In experiments on bulk MoO3 (orthorhombic alpha-MoO3, Pnma), the band gap is 3.2 eV. rev-vdW-DF2 gives a sheet of MoO3-II [P21/m] (3 layers) a calculated E_gap of 1.71 eV.

GW (G0W0@PBE) predicts that Al4Sb3As [P-43m, No. 215] has a calculated E_gap of 1.32 eV.

DFT (PBEsol) gives the (11-20) face of BAlAsSb [R3m, No. 160] (3.9 Å slab) a calculated E_gap of 1.26 eV.

When bulk WP2 (Cmc21) is measured, the band gap is 0 eV (a metal, no gap). DFT (PBEsol) predicts that the (1 0 0) face of orthorhombic WP2 (9.5 Å slab) has a calculated E_gap of 0.00 eV.

GLLB-SC gives the (11-20) surface of In2AlP2As [P3m1] (8.3 Å film) a calculated E_gap of 2.51 eV.

DFT (PBEsol) gives ThPtPb intermetallic [P-62m, No. 189] a calculated E_gap of 0.00 eV.

DFT (r2SCAN) gives silver tantalum sulfide (AgTaS3) [Cmcm, No. 63] (remark: doubtful: so small a gap may close between the k-points) a calculated E_gap of 0.04 eV.

As measured, bulk Y2O3 (Ia-3) has a band gap of 5.6 eV (approximate value). DFT (PBE) gives the (010) surface of Y2O3 [Pccn] (12.1 Å film) a calculated E_gap of 2.32 eV.